{"formula": "NbSi4C5", "sg": "Imm2", "xc": "PET-OMAD-S (machine-learned potential)", "remark": "without LO-TO splitting", "top optical phonon [cm⁻¹]": 827}
{"formula": "tetragonal In2Pd", "sg": "I4/mcm", "xc": "DFT-HSE06", "remark": "doubtful", "density of states within about 0.2 eV of the Fermi level [states/eV per atom]": 0.324}
{"formula": "double perovskite Ba2MgO6Te", "xc": "OFR2", "mean electron mass [electron masses]": 0.35}
{"formula": "trigonal barium phosphide", "sg": "P-3m1", "xc": "DFT-PBEsol", "bulk modulus [GPa]": 37}
{"formula": "Ag2POF5", "sg": "Imm2", "xc": "DFT-HSE06", "computed smallest direct gap [eV]": 3.775}
{"formula": "cubic AsNiZn", "sg": "F-43m", "xc": "DFT-PBEsol", "resistivity at 300 K [μΩ cm]": 13}
{"formula": "rhombohedral Ni2PdSn4", "sg": "R-3m", "xc": "BLYP", "density of states within about 0.2 eV of the Fermi level [states/eV per atom]": 0.363}
{"formula": "Fe2P-type GePd2", "xc": "PET-OMat-S (machine-learned potential)", "lowest optical phonon at the zone centre (negative if imaginary) [cm⁻¹]": 62.48}
{"formula": "BaGa2SeSTe2", "sg": "Ama2", "xc": "DFT-HSE06", "computed band gap [eV]": 2.0}
{"formula": "SiF4", "sg": "I-43m", "case": "at 4 GPa", "measured": "SiF4 (I-43m) at ambient pressure: volume = 15.83 Å³/atom (diffraction)", "xc": "PET-OMat-S+D3(BJ) (machine-learned potential)", "volume [Å³ per atom]": 13}
{"formula": "trigonal BaO6SnW", "sg": "P312", "case": "same cell size and shape as SrSnWO6", "xc": "DD-RSH-CAM", "computed band gap [eV]": 5.3}
{"formula": "monoclinic yttrium niobate", "sg": "P2/c", "xc": "HSE06+BSE", "binding energy of the lowest direct exciton [eV]": 1.075, "energy of the lowest bright exciton [eV]": 4.881, "refractive index at 589 nm with excitons": 2.225}
{"formula": "orthorhombic GaHf3Rh6Zn2", "sg": "Immm", "case": "under 15 GPa pressure", "xc": "DFT-r2SCAN", "lowest optical phonon at the zone centre (negative if imaginary) [cm⁻¹]": 92.60}
{"formula": "cubic AlCr2Mo", "sg": "Fm-3m", "xc": "DFT-HSE06", "remark": "doubtful", "net moment [μB per atom]": 0.8}
{"formula": "tetragonal CdLaY4", "sg": "P4/mmm", "xc": "DFT-r2SCAN", "resistivity times mean free path, ρλ (along c) [10⁻¹⁶ Ω m²]": 28.00}
{"formula": "cubic AgCo4Nb", "sg": "F-43m", "xc": "TM", "computed band gap [eV]": 0.0}